Computed values

| Formula | Space group | System | Theory | Result | lab value |
|---|---|---|---|---|---|
| Eu$_2$O$_3$ | C2/m | - | r²SCAN | ΔH$_f$ -3.1 eV per atom | formation enthalpy = -3.4024 eV/atom (B-type, 298 K) |
| Li$_4$Ga$_2$GeAs$_2$ | I$\bar{4}$m2 | - | r²SCAN | volume 18 A^3/atom | - |
| YFe$_2$B$_2$ | Fddd | - | PBE | magnetization M 0.0 μ_B/atom | - |
| YOBr | P4/nmm | - | r²SCAN+rVV10 | magnetization M 0.0 μ_B/atom | - |
| NaGe$_2$VO$_6$ | C2/c | - | r²SCAN | largest atomic magnetic moment 1.50 Bohr magnetons; saturation magnetization 0.00 T; energetic preference for ferromagnetism over the lowest-lying alternative ordering -6 meV per magnetic atom | - |
| Zr$_3$Nb$_6$Ga | P4/mmm | - | PBE | modulus of rigidity 17 GPa; E 49 GPa | - |
| RbLu$_2$OF$_5$ | P3m1 | - | HSE06 | calculated band gap 7.1 eV | - |
| CrV$_2$O$_5$ | Cmc2$_1$ | - | r²SCAN+U | volume 11 A^3/atom | - |
| chalcopyrite LiGaTe$_2$ | - | - | HSE06 with spin-orbit coupling | calculated band gap 2.3 eV | band gap = 2.31 eV (chalcopyrite) |
| SbNH$_3$Cl$_7$ | P1 | - | r²SCAN+D4 | ΔH$_f$ -0.7 eV per atom | - |
| PtGeSe | Pca2$_1$ | - | r²SCAN | ΔH$_f$ -0.6 eV per atom | - |
| LaRhAl$_4$ | Pmma | spin-paired calculation | r²SCAN | crystallographic density D$_x$ 5.06 g cm⁻³; cohesion energy 4.69 eV per atom; DOS at E$_F$ 0.219 per eV per atom | - |
| orthorhombic LiMnO$_2$ | - | transition: Néel | r²SCAN+U linear response | linear-response MFA antiferromagnetic transition temperature T_N 335 K; Weiss temperature from linear-response exchange parameters -361 K; energy width of the spin-wave dispersion from a linear-response (LR) calculation 47 meV; spin-wave velocity v$_{sw}$ from linear-response theory 22.4 km/s | - |
| Na$_2$MgF$_4$ | I4/mmm | - | r²SCAN+rVV10 | magnetization M 0.0 μ_B/atom | - |
| PdCs2I2Br4 | Imm2 | - | HSEsol | ΔH$_f$ -1.1 eV per atom | - |
| La$_2$CBr$_2$ | P$\bar{3}$m1 | - | r²SCAN+rVV10 | calculated ΔE (lowest direct gap − fundamental gap, free-standing 1L) 0.00 eV; monolayer ionization potential 5.57 eV; vacuum level offset ΔE$_{vac}$ between the two sides of an isolated layer 0.00 eV; calculated band gap increase from bulk to freestanding monolayer 0.06 eV; net magnetic moment per unit area of a freestanding monolayer 0 μB per nm² | - |
| MgBeSi$_2$N$_4$ | P2$_1$ | - | evGW0 | calculated band gap 7.4 eV | - |
| UMo$_2$N$_6$ | Amm2 | - | r²SCAN | magnetization M 0.0 μ_B/atom | - |
| Cs$_2$RbGdI$_6$ | R3 | - | PBE | ΔH$_f$ -1.5 eV per atom | - |
| Ba$_2$ZnO$_3$ | R$\bar{3}$ | spin-paired calculation | r²SCAN+U | volume 18 A^3/atom | Ba2ZnO3 (C2/c): volume = 17.36 Å³/atom (diffraction) |
| NaCuBe$_2$As$_2$ | P4/nmm | - | HSEsol | ΔH$_f$ -0.2 eV per atom | - |
| Nd$_2$TeS$_2$ | P$\bar{3}$m1 | - | r²SCAN | crystallographic density D$_x$ 5.47 g cm⁻³; decomposition energy ΔE$_d$ (compound minus competing phases) -15 meV per atom | - |
| tetragonal YOCl | P4/nmm | - | PBE | ΔH$_f$ -3.1 eV per atom | formation enthalpy = -1005 kJ/mol (powder, 298 K, solution calorimetry in 4 N HCl) |
| Co5CeAs3 | Cmcm | - | PBE | largest atomic magnetic moment 0.55 Bohr magnetons; saturation magnetization 0.01 T; abs(P(E$_F$)) 40 %; energetic preference for ferromagnetism over the lowest-lying alternative ordering 0.0 meV per magnetic atom | - |